Simulation summary

RuB2 in Pmmn
functional: GAM
density of electronic states g(E) within roughly 0.2 eV on either side of the Fermi level: 0.211 states/eV per atom

In5P4Sb, slab cut parallel to the (010) plane, about 11 Å thick ({110} on the underlying cubic axes)
functional: TASK
ionization potential: 4.84 eV

(10-10) TaTi2C3 surface in P-3m1, 10.7 Å film
functional: r2SCAN+SOC
density of electronic states g(E) within roughly 0.2 eV on either side of the Fermi level: 0.257 states/eV per atom

(110) Mg3TaPd4 surface in P4/mmm, 4.1 Å film
functional: r2SCAN
surface energy: 1.54 J m⁻²

LuScMn4C4 in F222
functional: r2SCAN
volume: 10.8 Å^3/atom

(001) TaRh surface in P4/nmm, 11.9 Å film
functional: HSE06
remark: doubtful: it includes the strain energy of another functional's geometry
surface energy: 3.01 J m⁻²

Ti3Ta2NbRu6 in Fmm2, vanadium-for-Ti substitution (site 3 of 3), 1 in 6
functional: mBEEF
remark: doubtful: it includes the strain energy of another functional's geometry
substitution energy: 0.90 eV

Co2Te2ClBr in Pmm2, sheet, 1 layer
functional: r2SCAN+rVV10
remark: doubtful
WF: 6.38 eV

InGa4NAs4 in Cm
functional: B3PW91
calculated largest energy gap near the Fermi level: 0.535 eV
calculated energy gap between occupied and unoccupied states: 0.535 eV

HfTeH2 in R3m, As-for-Te substitution (AsTe), 1 in 16
functional: SevenNet-0 (machine-learned potential)
substitution energy: 0.17 eV

Ga2SeS in P-6m2, Ge substituting for Ga (site 2 of 4), 1 in 24
functional: BEEF-vdW
remark: doubtful
net spin magnetization integrated over the cell: 0.250 μB
highest spin moment of any atom: 0.047 μB

Hf2ZrN in Pnna, neutral missing N atom (VN), 32-atom cell, from the pure elements
functional: PBEsol
energy of formation: 4.14 eV

Y2SSeH2 in P-3m1, neutral Se on the S site (SeS), 54-atom cell, from the pure elements
functional: HSE06
energy of formation: 0.43 eV

SrRh2Sn2 in I4/mmm
functional: OFR2
density of electronic states g(E) within roughly 0.2 eV on either side of the Fermi level: 0.410 states/eV per atom

(110) Nb3W4Mo surface in P4mm, 9.0 Å film
functional: r2SCAN
surface energy: 2.94 J m⁻²

Hf2TiGeO8 in P2/m, neutral missing O atom (VO) (next to 2 Ge and 1 Hf), 24-atom cell, from the pure elements
functional: SevenNet-l3i5 (machine-learned potential)
energy of formation: 4.89 eV

LaNb2Al4 in I4/mmm, neutral La on the Nb site (LaNb), 28-atom cell, from the pure elements
functional: r2SCAN
energy of formation: 1.13 eV

In2Ga2AlAs5 in I-4m2
functional: PET-OMAD-S (machine-learned potential)
K0: 60 GPa

SrInAlTe4 in P4/nbm
functional: PET-MAD-S 1.6+D3(BJ) (machine-learned potential)
K0: 27 GPa

(0001) CuZnAs surface in P-3m1, 7.2 Å film
functional: HSE06
WF: 5.31 eV

(100) In3PAs2 surface in Imm2, 8.5 Å film
functional: PBEsol
electron affinity χ: 4.04 eV

(001) VB3 surface in C2/m, 11.0 Å film
functional: HSE06
WF: 4.40 eV

Pd3Au3Ga2 in P-62m, (10-10) surface, 18.3 Å film
functional: PBEsol
WF: 4.87 eV

(110) USeTe surface in Pnma, 3.7 Å film
functional: PBEsol
highest spin moment of any atom: 2.135 μB
density of electronic states g(E) within roughly 0.2 eV on either side of the Fermi level: 2.271 states/eV per atom
spin polarization P close to the Fermi level: 100 %

AgCuSbS4 in Imma, neutral Cu on the Sb site (CuSb), 28-atom cell, from the pure elements
functional: r2SCAN
energy of formation: 1.28 eV

(11-20) TaNbN surface in P-3m1, 9.3 Å film
functional: PBEsol
surface energy: 2.97 J m⁻²

(11-20) PtAu3 surface in P-6m2, 5.6 Å film
functional: r2SCAN
surface energy: 1.27 J m⁻²

TlHgCl3 in Pnma
functional: r2SCAN
lattice constant a: 9.255 Å
b-axis length: 4.382 Å
unit cell dimension c: 14.07 Å
observed: a = 9.16, b = 4.355, c = 14.04 Å (powder X-ray diffraction, on the paper's own axes)

(100) La2AlSi surface in P2_1/m, 5.8 Å film
functional: LDA
remark: doubtful: it includes the strain energy of another functional's geometry
surface energy: 1.15 J m⁻²

MoO2Cl2 (dichlorodioxomolybdenum(VI)), N-for-O substitution (NO) (site 2 of 2) in a sheet, 1 in 8
functional: r2SCAN+rVV10
remark: doubtful: it includes the strain energy of another functional's geometry
substitution energy: 4.62 eV

Ba2Cd2As3 in C2/m, Zn substituting for Cd (site 2 of 2), 1 in 12
functional: r2SCAN+SOC
substitution energy: 0.09 eV

MgGeSn2O6 in R3
functional: r2SCAN
calculated largest energy gap near the Fermi level: 2.340 eV
calculated energy gap between occupied and unoccupied states: 2.340 eV